First-principles data

Q: What does r²SCAN give for Zr2N (space group I41/amd)?
A: The crystallographic density D<sub>x</sub> is 6.624 g/cc, the average nearest-neighbour interatomic distance is 2.240 angstrom, the lattice parameter a is 4.522 angstrom, the c-axis length is 9.632 angstrom and the Zr-site bond length averaged over the 3 nearest neighbours is 2.258 angstrom.

Q: What does SCAN give for trigonal BeZn<sub>5</sub>Se<sub>2</sub>Te<sub>4</sub> (space group P3m1, trigonal) (remark: doubtful: it includes the strain energy of another functional's geometry)?
A: The heat of formation is -0.54 eV per atom.

Task: estimate the PBEsol result for monoclinic Pb<sub>3</sub>Hg<sub>2</sub>S<sub>2</sub>Te<sub>3</sub> (space group Cm, monoclinic).
Answer: shortest Te–neighbor distance in the first coordination shell 2.751 angstrom and d<sub>max</sub> from Te to its first coordination shell 3.239 angstrom

Q: What does r²SCAN give for trigonal In<sub>5</sub>AlP<sub>5</sub>As (space group P3m1, trigonal) (cell parameters taken from Ga<sub>5</sub>AlP<sub>5</sub>As)?
A: The directionally averaged hole effective mass (harmonic mean) is 0.301 m₀.

Q: What does PBEsol give for cubic Ce<sub>3</sub>FeIn (space group Pm-3m, cubic)?
A: The density of states within about 0.2 eV of the Fermi energy is 3.860 states/eV per atom.

Task: estimate the PBEsol result for tetragonal Ga<sub>2</sub>Te<sub>5</sub> (space group I4/m, tetragonal) (+2% axial strain in the [100] direction).
Answer: calculated minimum direct energy gap 0.778 eV
Experimentally, Ga2Te5 (I4/m) has a smallest direct gap of 1.36 eV (film, optical absorption corrected for scattering).

Q: What does r²SCAN give for monoclinic Ti<sub>3</sub>Sn<sub>2</sub>N<sub>5</sub> (space group C2/m, monoclinic)?
A: The lattice parameter a is 12.27 angstrom, the cell parameter along the b axis is 3.095 angstrom, the c-axis length is 7.774 angstrom, the crystallographic density D<sub>x</sub> is 5.992 g/cc, the average nearest-neighbour interatomic distance is 2.022 angstrom and the interaxial angle β in the conventional cell is 122.1 deg.

Q: What does CHGNet 0.3.0 (machine-learned potential) give for Mo7Co6 (space group R-3m)?
A: The cell volume per atom is 13.2 Å^3/atom.

Q: What does r2SCAN+D3(BJ) give for monoclinic C<sub>4</sub>H<sub>21</sub>NO<sub>6</sub> (space group P2<sub>1</sub>/m, monoclinic) (P = 0.5 GPa)?
A: The lowest optical phonon frequency at Γ (imaginary shown as negative) is 46.62 cm⁻¹.

Q: What does MS2 give for tetragonal Cs<sub>4</sub>CrSe<sub>4</sub> (space group I-42m, tetragonal) (cell parameters taken from Cs<sub>4</sub>CrTe<sub>4</sub>)?
A: The magnetic moment per atom is 0.22 μ_B/atom.

Task: estimate the HSE06 result for orthorhombic BaAu<sub>2</sub>VSe<sub>4</sub> (space group I222, orthorhombic) (ferromagnetic (001) planes stacked antiferromagnetically) (remark: doubtful: it includes the strain energy of another functional's geometry).
Answer: energy relative to the ferromagnetically initialized configuration -5.36 meV per V atom

Q: What does PBEsol give for monoclinic K<sub>2</sub>AgAuS<sub>2</sub> (space group C2/m, monoclinic)?
A: The cell volume per atom is 26.3 Å^3/atom.

Q: What does HSE12 give for orthorhombic AgCNSe (space group Pnnm, orthorhombic) (biaxially strained by +1.2% in the (010) plane)?
A: The calculated E<sub>g</sub> is 3.45 eV.

Task: estimate the vdW-DF-C09 result for KAgCl3 (space group R-3c) (started as R3c).
Answer: cell volume per atom 25.2 Å^3/atom

Q: What does r²SCAN give for Ag4ScGaB2S8 (space group C2)?
A: The cell volume per atom is 19.4 Å^3/atom.

Task: estimate the r²SCAN result for orthorhombic CaCdCu<sub>4</sub>O<sub>6</sub> (space group Pmm2, orthorhombic) (biaxially strained by -0.5% in the (001) plane).
Answer: cell volume per atom 12.0 Å^3/atom

Q: What does PBEsol give for orthorhombic Mn<sub>4</sub>Fe<sub>2</sub>GaGe (space group Pmmm, orthorhombic)?
A: The lowest optical phonon frequency at Γ (imaginary shown as negative) is 125.6 cm⁻¹.

Task: estimate the vdW-DF-cx result for cubic AgBC<sub>4</sub>N<sub>4</sub> (space group P-43m, cubic) (P = 3 GPa).
Answer: electron effective mass m* 2.82 m₀

Q: What does HSE06 give for orthorhombic ordered In<sub>0.4</sub>Ga<sub>0.6</sub>P (space group Imm2, orthorhombic) (under biaxial strain of +1.6% in the (100) plane, other dimensions fixed)?
A: The calculated minimum direct energy gap is 1.612 eV, the directionally averaged hole effective mass (harmonic mean) is 0.232 m₀, the E(ε) − E(0) is 6.776 meV/atom and the mean in-plane stress σ<sub>∥</sub> (positive = tensile) is 2.927 GPa.
When In0.4Ga0.6P (alloy, F-43m) is measured, the band gap is 1.85 eV (approximate, 30-35 nm film made by In ion implantation into GaP(111) and annealing).

Q: What does PBEsol give for ZrNi2Cd5 (space group I4/mmm)?
A: The density of states within about 0.2 eV of the Fermi energy is 0.494 states/eV per atom.

Task: estimate the r²SCAN result for Cr6FeCo5 (space group Immm) (remark: doubtful: it includes the strain energy of another functional's geometry).
Answer: heat of formation 0.24 eV per atom

Q: What does PBEsol give for orthorhombic BaMn<sub>2</sub>NP (space group Cmcm, orthorhombic) (remark: not the ground state)?
A: The heat of formation is -0.55 eV per atom.

Q: What does PBEsol give for Cr7Ga3 (space group C2/m) (remark: doubtful)?
A: The lowest optical phonon frequency at Γ (imaginary shown as negative) is 100.1 cm⁻¹.

Q: What does r2SCAN-L give for InGaAlSb3 (space group I4mm)?
A: The cell volume per atom is 27.3 Å^3/atom.

Task: estimate the optPBE-vdW result for monoclinic Cu<sub>3</sub>Al<sub>5</sub> (space group C2/m, monoclinic).
Answer: density of states within about 0.2 eV of the Fermi energy 0.324 states/eV per atom

Q: What does PBEsol give for tetragonal MnAg<sub>3</sub>Se<sub>4</sub> (space group I-42m, tetragonal) (ferromagnetic (101) planes stacked antiferromagnetically)?
A: The magnetic moment per atom is 0.00 μ_B/atom.

Task: estimate the r²SCAN result for tetragonal ordered In<sub>0.2</sub>Al<sub>0.8</sub>P<sub>0.2</sub>Sb<sub>0.8</sub> (space group I-4, tetragonal) (P = 1 GPa).
Answer: incompressibility 63 GPa

Q: What does rev-vdW-DF2 give for monoclinic NiGa<sub>2</sub>S<sub>4</sub> (space group C2/m, monoclinic) (biaxially strained by -3% in the (001) plane)?
A: The lattice parameter a is 6.083 angstrom, the cell parameter along the b axis is 3.501 angstrom, the c-axis length is 12.23 angstrom, the crystallographic density D<sub>x</sub> is 4.163 g/cc, the average nearest-neighbour interatomic distance is 2.276 angstrom and the shortest Ga–neighbor distance in the first coordination shell is 2.242 angstrom.

Task: estimate the HSE06 result for tetragonal La<sub>5</sub>AgS<sub>8</sub> (space group I-4, tetragonal) (biaxially strained by +0.8% in the (100) plane).
Answer: c-axis length 8.814 angstrom, crystallographic density D<sub>x</sub> 5.298 g/cc, average nearest-neighbour interatomic distance 2.863 angstrom, shortest La–neighbor distance in the first coordination shell 2.872 angstrom, d<sub>max</sub> from La to its first coordination shell 3.255 angstrom and strain along the (100) plane normal -0.597 %

Task: estimate the LMBJ result for MnCl2 (space group P4/nbm).
Answer: highest spin moment of any atom 4.535 μ_B

Q: What does mBEEF give for hexagonal HfTe<sub>2</sub> (space group P6<sub>3</sub>mc, hexagonal)?
A: The density of states within about 0.2 eV of the Fermi energy is 0.210 states/eV per atom.

Task: estimate the PBEsol result for tetragonal ordered Sr<sub>0.5</sub>Ca<sub>0.5</sub>B<sub>2</sub>C<sub>2</sub> (space group P4/nbm, tetragonal).
Answer: electron effective mass m* 0.61 m₀